DFT results

TlNbOBr4 (C2, no. 5), ε_biax = +1.6% in the (010) plane
functional: r2SCAN+rVV10
a-axis lattice constant: 13.28 Å
b-axis lattice constant: 3.949 Å
unit cell dimension c: 7.788 Å
density ρ: 5.401 g/cm^3
⟨d_NN⟩: 2.448 Å
minimum first-shell coordination distance d_min of Br: 2.556 Å
experiment: TlNbOBr4 (C2): a = 13.049, b = 4.027, c = 7.706 Å (crystal structure determination, on the paper's own axes)

HfZr3Ni2Ge2Si2 (Cm, no. 8)
functional: DFT (PBEsol)
mean density of states in a window of roughly ±0.2 eV centred on E_F: 0.573 states/eV per atom

SnPt2S2Se4 (P3m1), +1.5% uniaxial strain along [0001]
functional: HSE06+D3(BJ)
atomic volume: 20 Å3/atom

TiTaNiAl5 (P4/mmm, no. 123)
functional: r2SCAN meta-GGA
shear sound speed (polycrystalline): 3.801 km s⁻¹
Debye temperature from elastic constants: 507.6 K

lithium peroxide (Fm-3m, no. 225)
functional: TM
enthalpy of formation: -1.0 eV per atom
experiment: Li2O2 (P63/mmc): formation enthalpy -634.3 kJ/mol (298.15 K)

C16H4Cl4P4 (P-1, no. 2)
functional: r2SCAN meta-GGA
remark: doubtful
electron band mass: 1.49 m_e

AgIrPt4Al8 (P2/m)
functional: HSE06 hybrid DFT
mean density of states in a window of roughly ±0.4 eV centred on E_F: 0.212 states/eV per atom

Bi2Sb4O8BrCl (I4/mmm, no. 139), at the lattice parameters of In2Sb4O8BrCl
functional: DFT (PBEsol)
hole effective mass (harmonic mean over directions): 0.567 m_e
VRH shear modulus G: 52.41 GPa
Young's modulus (Voigt–Reuss–Hill average): 136.4 GPa
C11: 266.4 GPa
C12: 71.52 GPa

CuAlSiTe4 (I-4), -2% biaxial strain in the (001) plane
functional: DFT (PBEsol)
total energy per atom referenced to zero strain: 2.917 meV atom⁻¹
average in-plane stress (σ_xx + σ_yy)/2 (tensile > 0): -0.848 GPa

WCu3Al2 (P63/mmc, no. 194)
functional: HSE06 hybrid DFT
theoretical energy gap: 0.0 eV

Ca5In (C2/m)
functional: HSE06 hybrid DFT
remark: without LO-TO splitting
highest optical phonon frequency at Γ: 167 cm^-1

Ga5Al3As8 (R3m), +0.5% uniaxial strain along [11-20]
functional: r2SCAN meta-GGA
hole effective mass (harmonic mean over directions): 0.199 m_e
total energy per atom referenced to zero strain: 0.193 meV atom⁻¹
uniaxial stress (tension positive): 0.600 GPa

Cu2InAlSSe3 (P1, no. 1)
functional: optB86b-vdW+U
hole effective mass (harmonic mean over directions): 0.364 m_e

HfCoNi4 (F-43m)
functional: DFT (PBEsol)
mean density of states in a window of roughly ±0.2 eV centred on E_F: 1.298 states/eV per atom
spin polarization ratio near the Fermi energy: -58.64 %
highest spin magnetic moment among all atomic sites: 1.615 μ_B

CrPt6Au (P4/mmm, no. 123), ferromagnetic configuration
functional: DFT (PBEsol)
enthalpy of formation: -0.1 eV per atom

PtTi (R-3m, no. 166)
functional: HISS
remark: doubtful: it includes the strain energy of another functional's geometry
energy per atom referenced to the P213 structure: 289.3 meV atom⁻¹

NbMo8 (I4/mmm, no. 139), ε_biax = -1% in the (001) plane
functional: r2SCAN meta-GGA
a-axis lattice constant: 9.403 Å
unit cell dimension c: 3.188 Å
density ρ: 10.14 g/cm^3
⟨d_NN⟩: 2.706 Å
minimum first-shell coordination distance d_min of Mo: 2.683 Å
longest Mo–X distance (X = first-shell neighbor): 2.753 Å

Zr4InGaC2 (R-3m)
functional: PET-MAD-S 1.6 (machine-learned potential)
incompressibility: 115 GPa

Ga2AlPAs2 (P3m1), at 3 GPa
functional: r2SCAN meta-GGA
a-axis lattice constant: 3.912 Å
unit cell dimension c: 19.18 Å
density ρ: 4.537 g/cm^3
⟨d_NN⟩: 2.379 Å
average of the 4 shortest interatomic distances from the Ga site: 2.396 Å

ZrPdAuIn (F-43m, no. 216)
functional: HSE06 hybrid DFT
mean density of states in a window of roughly ±0.2 eV centred on E_F: 0.316 states/eV per atom
Fermi-surface average of v_F: 7.881 10⁵ m/s

Tl2MnSnTe4 (I-42m, no. 121)
functional: r2SCAN meta-GGA
atomic volume: 33 Å3/atom
experiment: volume 31.72 Å³/atom (175 K, diffraction)

Sr3N2 (C2/m), -3% uniaxial strain along [100]
functional: DFT (PBEsol)
hole effective mass (harmonic mean over directions): 1.451 m_e
total energy per atom referenced to zero strain: 2.116 meV atom⁻¹
uniaxial stress (tension positive): -1.081 GPa

Sc3Ga2Al3N8 (Cmm2, no. 35)
functional: r2SCAN meta-GGA
remark: doubtful
hole effective mass (harmonic mean over directions): 2.156 m_e

Sb4SSeTe4, two-dimensional (2D) nanosheet, uniaxial Δa/a_0 = +2%, with a the shortest lattice vector
functional: r2SCAN meta-GGA
in-plane strain perpendicular to the loading direction: -1.279 %

Zr2Nb2Cr6CoNi (P2/m, no. 10)
functional: r2SCAN meta-GGA
density ρ: 7.889 g/cm^3
⟨d_NN⟩: 2.527 Å
a-axis lattice constant: 5.030 Å
b-axis lattice constant: 4.808 Å
unit cell dimension c: 6.960 Å
conventional unit cell angle β: 93.90 °

CoGaB2O6 (R-3, no. 148), ↑↓↑↓ spin stacking of (0001) planes
functional: r2SCAN meta-GGA
remark: doubtful: it includes the strain energy of another functional's geometry
energy difference ΔE relative to the calculation started from ferromagnetic (FM) order: 363.8 meV per Co atom

Pb3Sn2Se2Te3 (C2/m, no. 12)
functional: DFT (PBEsol)
a-axis lattice constant: 14.65 Å
b-axis lattice constant: 4.417 Å
unit cell dimension c: 10.79 Å
density ρ: 7.647 g/cm^3
⟨d_NN⟩: 3.051 Å
conventional unit cell angle β: 119.4 °

AlNbCN (P-6m2, no. 187)
functional: PET-MAD-S 1.6 (machine-learned potential)
atomic volume: 10 Å3/atom

Co4Pd3 (C2/m, no. 12), spin-paired calculation
functional: r2SCAN meta-GGA
mean density of states in a window of roughly ±0.2 eV centred on E_F: 2.355 states/eV per atom

KAgC2 (P42/mmc, no. 131)
functional: DFT-LDA
remark: doubtful: it relaxed to a cell whose proportions differ from the given one's by over 8%
atomic volume: 22 Å3/atom

zirconium germanate (Cm, no. 8)
functional: r2SCAN meta-GGA
remark: doubtful: two programs disagree under PBEsol
electron band mass: 0.61 m_e

TiSeO (P31), on the lattice of GeSeO
functional: r2SCAN meta-GGA
hole effective mass (harmonic mean over directions): 1.055 m_e
C11: 4.61 GPa
C12: 4.73 GPa
C13: -1.01 GPa
C33: 47.35 GPa